[DFT (PBEsol)] LiAg3Cl4 (space group C2/m) (remark: doubtful): hole effective mass (harmonic mean over directions) = 0.952 mₑ
[optB88-vdW] Ag₂BiNbO₆ (silver bismuth niobium oxide) (space group R3̄, rhombohedral) (remark: doubtful: it includes the strain energy of another functional's geometry): ΔHf = -1.42 eV per atom
[PET-OMAD-S+D3(BJ) (machine-learned potential)] ZrSi4C5 (space group R3m) (remark: without LO-TO splitting): highest Γ-point phonon frequency = 893 cm-1
[DFT (PBE)] YTiO3 (space group P63/mmc): cell volume per atom = 12.9 Å3/atom [expt.: YTiO3 (Pnma): volume 11.55 Å³/atom (293 K, diffraction)]
[PET-OMat-S (machine-learned potential)] Mg3ZnO4 (space group Pm-3m), +0.5% uniaxial strain along [110]: cell volume per atom = 9.8 Å3/atom
[PET-OMat-S+D3(BJ) (machine-learned potential)] litharge (PbO): min. optical phonon freq. at Γ (imag. as negative) = 80.10 cm-1
[MACE-MPA-0 (machine-learned potential)] SnGe3Te4 (space group C2/m), -3.6% uniaxial strain along [100]: cell volume per atom = 28.1 Å3/atom
[r2SCAN meta-GGA] Co₂PtPdSi₂ (cobalt platinum palladium silicide) (space group P4̄m2, tetragonal): electronic DOS in a window of about ±0.2 eV centered on the Fermi energy = 0.470 states/eV per atom
[DFT (PBE)] spinel In₂ZnO₄ (space group Fd3̄m, cubic), +2.4% uniaxial strain along [001], other dimensions held: calculated minimum direct band gap = 1.047 eV
[PBE+D3] SiO₂ (space group Ima2, orthorhombic): cell volume per atom = 18.0 Å3/atom [expt.: SiO2 (P3121): volume 12.58 Å³/atom (diffraction)]
[HSE06 hybrid DFT] TiO₂ (titanium oxide) (space group P6₄22, hexagonal): calculated minimum direct band gap = 5.158 eV [expt.: TiO2 (anatase, I41/amd): smallest direct gap 3.5 eV]
[DFT (PBE)] intermetallic Mg₂PdAg (space group P4/mmm, tetragonal), +1.2% biaxial strain in the (110) plane: cell volume per atom = 17.6 Å3/atom
[DFT (PBEsol)] Fe₃Ag₃Se₄ (iron silver selenide) (space group Cm, monoclinic): density = 6.988 g/cc, mean distance to the closest neighbouring atom = 2.503 Å, a-axis length = 9.959 Å, cell length b = 9.399 Å, length of lattice vector c = 4.101 Å, lattice parameter β (conventional cell) = 92.45 degrees
[PBE+D3(BJ)] Se (space group P3121): cell volume per atom = 24.4 Å3/atom [expt.: volume 26.10 Å³/atom (diffraction)]
[DFT (PBEsol)] Co3PtNi3 (space group R3m), +2% uniaxial strain along [0001]: a-axis length = 2.531 Å, length of lattice vector c = 43.30 Å, density = 11.37 g/cc, mean distance to the closest neighbouring atom = 2.475 Å, shortest Ni–X distance (X in the first shell) = 2.457 Å, longest Ni bond length in the first coordination shell = 2.680 Å
[MACE-MPA-0 (machine-learned potential)] intermetallic TiMo (space group Cmmm, orthorhombic), +3% uniaxial strain along [001], other dimensions held: strain energy = 11.25 meV/atom, σ (uniaxial, tension positive) = 7.308 GPa
[DFT (PBE)] 2H-AgInO2 (space group P63/mmc), -2% biaxial strain in the (0001) plane: strain energy = 7.592 meV/atom, ⟨σ∥⟩ (tension positive) = -3.905 GPa
[DFT (PBEsol)] LuTaSe₄ (lutetium tantalum selenide) (space group P4̄m2, tetragonal) (remark: doubtful): electronic DOS in a window of about ±0.2 eV centered on the Fermi energy = 0.165 states/eV per atom
[PET-OMat-S+D3(BJ) (machine-learned potential)] Mo₃WS₈ (molybdenum tungsten sulfide) (space group Imm2, orthorhombic), -2% biaxial strain in the (010) plane: cell volume per atom = 17.0 Å3/atom
[PBE+D3] Sb₂S₂Te (space group I4/mmm, tetragonal), at 1 GPa: cell volume per atom = 25.5 Å3/atom
[SevenNet-0 (machine-learned potential)] intermetallic PtFe (space group I4₁/amd, tetragonal): cell volume per atom = 13.9 Å3/atom [expt.: PtFe (P4/mmm): volume 13.80 Å³/atom (diffraction)]
[revPBE] WMoN₂ (tungsten molybdenum nitride) (space group P3m1, trigonal), +1% biaxial strain in the (10-10) plane: cell volume per atom = 12.1 Å3/atom
[r2SCAN meta-GGA] LaNiSi (space group I41md): cell volume per atom = 20.4 Å3/atom
[DFT (PBE)] SnSb (tin antimonide) (space group Pmna, orthorhombic), -3% biaxial strain in the (001) plane: cell volume per atom = 28.8 Å3/atom [expt.: unstrained SnSb (Fm-3m): volume 28.79 Å³/atom (diffraction)]